DFT results

AuSr4Zn [P4/mmm] by r2SCAN -> lattice constant a 5.460 Å, c-axis lattice parameter 7.682 Å, crystallographic density D_x 4.444 g/cm3, mean nearest-neighbour distance 3.334 Å, mean Sr–neighbor distance (4 nearest neighbors) 3.338 Å
Cd4MgS2Se3 [Imm2] by r2SCAN -> lattice constant a 4.238 Å, cell length b 4.247 Å, c-axis lattice parameter 29.84 Å, crystallographic density D_x 4.792 g/cm3, mean nearest-neighbour distance 2.569 Å, minimum first-shell coordination distance d_min of Cd 2.557 Å
AgLaOSe [P4/nmm], -2% [001] uniaxial strain by r2SCAN -> lattice constant a 4.150 Å, c-axis lattice parameter 9.232 Å, crystallographic density D_x 7.136 g/cm3, mean nearest-neighbour distance 2.576 Å, minimum first-shell coordination distance d_min of O 2.393 Å, d_max from O to its first coordination shell 2.393 Å [lab value: unstrained AgLaOSe (P4/nmm): a = 4.125, c = 9.3 Å]
As4IrNiRu2Sr2 [C222], under biaxial strain of -2.4% in the (010) plane by r2SCAN -> lattice constant a 5.577 Å, cell length b 12.42 Å, c-axis lattice parameter 5.583 Å, crystallographic density D_x 7.966 g/cm3, mean nearest-neighbour distance 2.564 Å, minimum first-shell coordination distance d_min of Ru 2.402 Å
CdKP [P63/mmc] by r2SCAN -> lattice constant a 4.396 Å, c-axis lattice parameter 9.946 Å, crystallographic density D_x 3.640 g/cm3, mean nearest-neighbour distance 2.877 Å
NOP [Cc], under biaxial strain of +3% in the (001) plane by r2SCAN -> lattice constant a 6.745 Å, cell length b 6.762 Å, c-axis lattice parameter 4.625 Å, crystallographic density D_x 2.589 g/cm3, mean nearest-neighbour distance 1.569 Å, minimum first-shell coordination distance d_min of N 1.554 Å
As2BRb3 [C2/c] by HSE06 -> lattice constant a 9.874 Å, cell length b 9.520 Å, c-axis lattice parameter 9.632 Å, crystallographic density D_x 3.269 g/cm3, mean nearest-neighbour distance 2.605 Å, lattice angle β of the conventional cell 110.6 deg [lab value: a = 9.772, b = 9.443, c = 9.649 Å (on the paper's own axes), density 3.334 g/cm³ (monoclinic, single crystal, X-ray density)]
Ca6O8Sn [Fm-3m] by r2SCAN -> lattice constant a 9.549 Å, crystallographic density D_x 3.717 g/cm3, mean nearest-neighbour distance 2.257 Å, minimum first-shell coordination distance d_min of O 2.107 Å, d_max from O to its first coordination shell 2.387 Å
Au2SiTe4Zn [I-4] by r2SCAN -> lattice constant a 6.215 Å, c-axis lattice parameter 12.10 Å, crystallographic density D_x 7.093 g/cm3, mean nearest-neighbour distance 2.615 Å
Ga2S2Te [Cc] by HSE06 -> lattice constant a 11.63 Å, cell length b 7.091 Å, c-axis lattice parameter 7.493 Å, crystallographic density D_x 4.171 g/cm3, lattice angle β of the conventional cell 121.4 deg, d_max from S to its first coordination shell 2.366 Å
MgSe2Zn [P3m1] by r2SCAN -> lattice constant a 4.101 Å, c-axis lattice parameter 6.722 Å, crystallographic density D_x 4.201 g/cm3, mean nearest-neighbour distance 2.485 Å, minimum first-shell coordination distance d_min of Se 2.457 Å, d_max from Se to its first coordination shell 2.583 Å
HfNb2Te6 [P-31m] by r²SCAN+D3(BJ) -> lattice constant a 6.518 Å, c-axis lattice parameter 6.810 Å, crystallographic density D_x 7.488 g/cm3, mean nearest-neighbour distance 2.816 Å
AgO3Se [P21/m], under biaxial strain of +4.5% in the (001) plane by HSE06 -> lattice constant a 5.663 Å, cell length b 7.330 Å, c-axis lattice parameter 6.691 Å, crystallographic density D_x 5.754 g/cm3, mean nearest-neighbour distance 1.845 Å, minimum first-shell coordination distance d_min of O 1.633 Å
Cs2H5KOZr [I4mm] by r2SCAN -> lattice constant a 6.581 Å, c-axis lattice parameter 9.558 Å, crystallographic density D_x 3.347 g/cm3, mean nearest-neighbour distance 2.316 Å, minimum first-shell coordination distance d_min of Cs 3.238 Å, d_max from Cs to its first coordination shell 3.469 Å
Si (silicon) [C2/m], under 2 GPa pressure by r2SCAN -> lattice constant a 13.71 Å, cell length b 3.819 Å, c-axis lattice parameter 6.295 Å, crystallographic density D_x 2.280 g/cm3, mean nearest-neighbour distance 2.323 Å, minimum first-shell coordination distance d_min of Si 2.303 Å [lab value: Si (phase not stated) at ambient pressure: density 2.33 g/cm³ (77 K)]
Cs2SeI4 [I4/mmm], -1.2% biaxial strain in the (001) plane by r2SCAN -> lattice constant a 8.356 Å, c-axis lattice parameter 10.45 Å, crystallographic density D_x 3.881 g/cm3, mean nearest-neighbour distance 3.150 Å, minimum first-shell coordination distance d_min of Se 2.832 Å, d_max from Se to its first coordination shell 2.832 Å
La3Y3InGa2Ge3 [C2], -1.5% biaxial strain in the (001) plane by r2SCAN -> lattice constant a 9.273 Å, cell length b 11.12 Å, c-axis lattice parameter 6.148 Å, crystallographic density D_x 6.223 g/cm3, mean nearest-neighbour distance 2.853 Å, minimum first-shell coordination distance d_min of Ge 2.605 Å
InAl7N5AsP2 [Pm] by r2SCAN -> lattice constant a 6.002 Å, cell length b 3.453 Å, c-axis lattice parameter 11.20 Å, crystallographic density D_x 3.653 g/cm3, mean nearest-neighbour distance 2.016 Å, lattice angle β of the conventional cell 90.32 deg
HfSe6Te2Zr3 [P3m1] by r²SCAN+D3(BJ) -> lattice constant a 3.823 Å, c-axis lattice parameter 25.39 Å, crystallographic density D_x 6.104 g/cm3, mean nearest-neighbour distance 2.718 Å, minimum first-shell coordination distance d_min of Te 2.877 Å, d_max from Te to its first coordination shell 2.904 Å
3R-silver gallium oxide by PBEsol -> lattice constant a 2.985 Å, c-axis lattice parameter 18.52 Å, crystallographic density D_x 7.306 g/cm3, mean nearest-neighbour distance 2.017 Å, mean Ag–neighbor distance (2 nearest neighbors) 2.081 Å [lab value: a = 2.991, c = 18.555 Å (3-layer polytype, powder XRD)]
HfNiSi3Zr [Amm2] by r2SCAN -> lattice constant a 3.651 Å, cell length b 3.746 Å, c-axis lattice parameter 14.24 Å, crystallographic density D_x 7.035 g/cm3, mean nearest-neighbour distance 2.542 Å
CaO5PbZr [P-1], -1.2% [100] uniaxial strain by r2SCAN -> lattice constant a 5.458 Å, cell length b 6.365 Å, c-axis lattice parameter 7.641 Å, crystallographic density D_x 6.157 g/cm3, mean nearest-neighbour distance 2.110 Å, minimum first-shell coordination distance d_min of Pb 2.078 Å
Ge5S2SnTe4 [Cm], -1% [100] uniaxial strain by r2SCAN -> lattice constant a 18.73 Å, cell length b 4.104 Å, c-axis lattice parameter 8.714 Å, crystallographic density D_x 5.500 g/cm3, mean nearest-neighbour distance 2.692 Å, minimum first-shell coordination distance d_min of Te 2.767 Å
AlB2N3 [P63mc] by r2SCAN -> lattice constant a 2.749 Å, c-axis lattice parameter 13.59 Å, crystallographic density D_x 3.385 g/cm3, mean nearest-neighbour distance 1.598 Å, minimum first-shell coordination distance d_min of B 1.522 Å, d_max from B to its first coordination shell 1.676 Å